{"formula": "Cu2MoO5", "sg": "C2/m", "xc": "r²SCAN", "lattice constant a [Å]": 9.520, "b [Å]": 6.466, "c-axis lattice parameter [Å]": 8.056}
{"formula": "Sn2Ge3Si7", "sg": "Pm", "xc": "r²SCAN", "lattice constant a [Å]": 5.686, "b [Å]": 4.017, "c-axis lattice parameter [Å]": 12.05}
{"formula": "Ti4VC2N3", "sg": "R3m", "case": "lead substituting for titanium (site 1 of 4), substitution level 1/16", "xc": "r²SCAN", "lattice constant a [Å]": 3.023, "c-axis lattice parameter [Å]": 37.23, "avg. dopant–NN distance (6 neighbors) [Å]": 2.292, "ΔV_atom/V_atom [%]": 3.203}
{"formula": "Sr3Pd2Al9", "sg": "Immm", "case": "tin substituting for aluminum (4-fold site), x_Sn = 5.56%", "xc": "r²SCAN", "lattice constant a [Å]": 4.454, "b [Å]": 10.47, "c-axis lattice parameter [Å]": 12.88, "avg. dopant–NN distance (4 neighbors) [Å]": 2.822, "ΔV_atom/V_atom [%]": 1.677}
{"formula": "ZrTa4C3", "sg": "P63/mmc", "case": "Hf substituting for Zr, 25% Hf", "xc": "r²SCAN", "lattice constant a [Å]": 3.137, "c-axis lattice parameter [Å]": 25.66, "avg. dopant–NN distance (12 neighbors) [Å]": 3.130, "ΔV_atom/V_atom [%]": -0.209}
{"formula": "1T-PdSe2", "xc": "r2SCAN+D3(BJ)", "lattice constant a [Å]": 3.748, "c-axis lattice parameter [Å]": 4.868, "volumetric mass density [g/cm3]": 7.411, "mean NN distance [Å]": 2.521, "average distance from Se to its 3 nearest neighbors [Å]": 2.521, "experiment": "PdSe2 (distorted pyrite-type orthorhombic, Pbca): density = 6.77 g/cm³"}
{"formula": "In4NP2As", "sg": "Pmm2", "xc": "r²SCAN", "lattice constant a [Å]": 4.040, "b [Å]": 8.180, "c-axis lattice parameter [Å]": 5.659}
{"formula": "thiospinel Lu2FeS4", "case": "bromine substituting for sulfur, substitution level 1/16", "xc": "GGA-PBEsol", "lattice constant a [Å]": 10.67, "d_avg (doped site to nearest atom) [Å]": 2.638, "ΔV_atom/V_atom [%]": 1.089}
{"formula": "CdGa2O4", "sg": "Ama2", "case": "nitrogen substituting for oxygen (site 1 of 3), substitution level 1/24", "xc": "r²SCAN", "lattice constant a [Å]": 8.368, "b [Å]": 8.430, "c-axis lattice parameter [Å]": 5.296, "avg. dopant–NN distance (2 neighbors) [Å]": 1.897, "ΔV_atom/V_atom [%]": 0.654}
{"formula": "Zr3O", "sg": "R-3c", "xc": "r²SCAN", "lattice constant a [Å]": 5.657, "c-axis lattice parameter [Å]": 15.58, "experiment": "a = 5.63, c = 15.592 Å (diffraction)"}
{"formula": "ordered Cd0.5Zn0.5Se0.5Te0.5", "sg": "Pm", "case": "antimony substituting for cadmium (site 2 of 2), substitution level 1/8", "xc": "r²SCAN", "lattice constant a [Å]": 7.057, "b [Å]": 4.318, "c-axis lattice parameter [Å]": 7.622, "avg. dopant–NN distance (4 neighbors) [Å]": 2.953, "ΔV_atom/V_atom [%]": 1.540}
{"formula": "chalcopyrite AgAlSe2", "sg": "I-42d", "case": "germanium substituting for aluminum, substitution level 1/10", "xc": "r²SCAN", "lattice constant a [Å]": 6.010, "c-axis lattice parameter [Å]": 11.01, "avg. dopant–NN distance (4 neighbors) [Å]": 2.541, "ΔV_atom/V_atom [%]": 0.994}